First-principles data

zincochromite (ZnCr2O4), T/K = 300
functional: r2SCAN+U
median phonon MFP for thermal transport: 240 nm
median vg (heat carriers): 3.7 km s⁻¹
median τph (heat carriers): 53 ps

ZnFeTi(PO4)3 [R3c]
functional: r2SCAN+U and HSE06
high-frequency relative permittivity: 3.29
lattice contribution to the static dielectric constant: 8.19
real part of the refractive index: 1.81
birefringence magnitude: 0.000
sub-bandgap reflectance: 0.084
electronic polarizability αe: 22.4 Å³ per formula unit

Bi2MnRuO8 [Cmmm], at 300 K
functional: r2SCAN+U
cubic anharmonic force as a percentage of the harmonic force at classical thermal displacements: 16
percentage share of four-phonon interactions in the scattering of heat-conducting phonons: 5
percentage contribution of tunneling to thermal conductivity: 5

KBa4Sb3O [No. 140], holes
functional: HSE06+SOC
Seebeck coefficient at 300 K and a carrier concentration of 1e+18 cm⁻³: 677 μV K⁻¹
Seebeck coefficient at 300 K and a carrier concentration of 1e+19 cm⁻³: 480 μV K⁻¹
Seebeck coefficient at 300 K and a carrier concentration of 1e+20 cm⁻³: 286 μV K⁻¹
Seebeck coefficient at 300 K and a carrier concentration of 1e+21 cm⁻³: 102 μV K⁻¹

CoIn(BO3)2 [No. 148]
functional: r2SCAN+U
highest LO frequency of the IR-active modes: 1375 cm⁻¹

CuInGeS4 [No. 82]
functional: DFT-r2SCAN
max. EO coefficient rij: 5.54 pm/V
max. electro-optic FOM (n³r): 95.3 pm/V
largest n³r divided by the dielectric constant along the field: 10.2 pm/V

NaFeO2 [P41212], at 300 K
functional: r2SCAN+U
frequency at which the normalised accumulated lattice thermal conductivity for 100 nm crystallites reaches 50%: 68 cm⁻¹
frequency at which the normalised accumulated lattice thermal conductivity for 100 nm crystallites reaches 90%: 191 cm⁻¹

layered perovskite K2ZnF4
functional: DFT-r2SCAN
atomic volume: 15.3 Å³/atom
lab value: volume = 15.42 Å³/atom (diffraction)